Simulation summary

When a 2D sheet of BiAs2SbSe3Te3 is calculated with GGA-PBEsol, the average nearest-neighbor distance is 2.741 angstrom, the separation of the outermost nuclei along the surface normal is 7.059 angstrom, the a is 4.025 angstrom, the unit cell dimension b is 7.046 angstrom, the mean interatomic distance between bismuth and its 6 nearest neighbouring atoms is 3.009 angstrom and the mean interatomic distance between arsenic and its 6 nearest neighbouring atoms is 2.854 angstrom. We ran PET-OMat-S (machine-learned potential) on ScCu3 [I4/mmm] and found that its heat of formation is -0.17 eV atom⁻¹. When Zr4PtZn [C2/m] is calculated with DFT-LDA (remark: doubtful: it includes the strain energy of another functional's geometry), the heat of formation is -0.45 eV atom⁻¹. When NbC [P63/mmc] is calculated with GGA-PBE, the average volume per atom is 11.3 Å³/atom. Experimentally, NbC (Fm-3m) has a volume of 11.16 Å³/atom (diffraction).